First-principles data

PBEsol predicts that 4H-zinc monoselenide (+3.6% biaxial strain in (0001), no Poisson relaxation) has a lowest optical phonon at the zone centre (negative if imaginary) of 39.74 cm⁻¹.
MACE-MPA-0 (machine-learned potential) gives intermetallic Fe2MnPd3Ni2 [Pmmm] (remark: not the ground state) a lowest optical phonon at the zone centre (negative if imaginary) of 108.5 cm⁻¹.
PBE gives silicon(IV) oxide [I41/amd] (-1.6% axial strain in the [100] direction) a lowest optical phonon at the zone centre (negative if imaginary) of 331.1 cm⁻¹.
PBEsol predicts that ZrTi3Si4 [Pmmm] has a lowest optical phonon at the zone centre (negative if imaginary) of 73.08 cm⁻¹.
PBE gives Ge2SiC [Pmm2] a lowest optical phonon at the zone centre (negative if imaginary) of 129.3 cm⁻¹.
PBE predicts that aluminium sulphide [R-3c] (under biaxial strain of -1.5% in the (0001) plane) has a lowest optical phonon at the zone centre (negative if imaginary) of 163.7 cm⁻¹ and a mean electronic relative permittivity of 7.196.
MACE-MPA-0 (machine-learned potential) predicts that the barium zirconium tin oxide Ba4Zr3SnO12 [P4/mmm] (under biaxial strain of -1% in the (001) plane) has a lowest optical phonon at the zone centre (negative if imaginary) of 58.51 cm⁻¹.
PBE gives C15 ZrZn2 [Fd-3m] a lowest optical phonon at the zone centre (negative if imaginary) of 95.72 cm⁻¹.
MACE-MPA-0 (machine-learned potential) gives Al6P2NAs3 [P31m] a lowest optical phonon at the zone centre (negative if imaginary) of 98.22 cm⁻¹.
PET-OMAD-S (machine-learned potential) gives Hf2CSi [R-3m] a lowest optical phonon at the zone centre (negative if imaginary) of 118.3 cm⁻¹.
MACE-MPA-0 (machine-learned potential) predicts that the tin zinc oxide SnZn4O5 [R3m] has a lowest optical phonon at the zone centre (negative if imaginary) of 25.07 cm⁻¹.
PBEsol gives WHfCN [P4/mmm] a lowest optical phonon at the zone centre (negative if imaginary) of 99.86 cm⁻¹.
GFN1-xTB (tight binding) gives boron nitride [P-6m2] a lowest optical phonon at the zone centre (negative if imaginary) of 10.51 cm⁻¹.
MACE-MPA-0 (machine-learned potential) gives intermetallic MnPdPt2 [P4mm] a lowest optical phonon at the zone centre (negative if imaginary) of 48.99 cm⁻¹.
PET-OMat-S (machine-learned potential) gives zinc tin nitride [P3m1] a lowest optical phonon at the zone centre (negative if imaginary) of 95.11 cm⁻¹.
GFN1-xTB (tight binding) predicts that ordered Ge0.125Si0.875 [Amm2] (at 1.5 GPa) has a lowest optical phonon at the zone centre (negative if imaginary) of 74.28 cm⁻¹.
PBEsol gives alpha-caesium lead bromide (+3% shear, axes [110] and [001]) a lowest optical phonon at the zone centre (negative if imaginary) of -25.00 cm⁻¹.
PET-MAD-S 1.6 (machine-learned potential) predicts that Tl3SbTe3 [R3m] has a lowest optical phonon at the zone centre (negative if imaginary) of 19.66 cm⁻¹.
PET-OMAD-S (machine-learned potential) predicts that ordered In0.25Ga0.25Al0.5P [R3m] (under biaxial strain of -1% in the (0001) plane) has a lowest optical phonon at the zone centre (negative if imaginary) of 48.20 cm⁻¹.
PBEsol predicts that beta-trisilicon tetranitride has a lowest optical phonon at the zone centre (negative if imaginary) of 174.2 cm⁻¹ and a mean electronic relative permittivity of 4.317. Experimentally, it has an electronic permittivity of 4.
PBEsol predicts that calcite-type manganous carbonate has a lowest optical phonon at the zone centre (negative if imaginary) of 140.1 cm⁻¹.
PBE gives antifluorite dilithium selenide (under biaxial strain of +0.5% in the (110) plane) a lowest optical phonon at the zone centre (negative if imaginary) of 265.0 cm⁻¹, a mean electronic relative permittivity of 4.343 and a long-wavelength refractive index (mean over directions) of 2.084.
SevenNet-0 (machine-learned potential) gives ordered AlAs0.5Sb0.5 [P3m1] a lowest optical phonon at the zone centre (negative if imaginary) of 66.77 cm⁻¹.
r²SCAN gives chalcopyrite silver gallium diselenide [I-42d] (under biaxial strain of -3.6% in the (001) plane) a lowest optical phonon at the zone centre (negative if imaginary) of 22.40 cm⁻¹.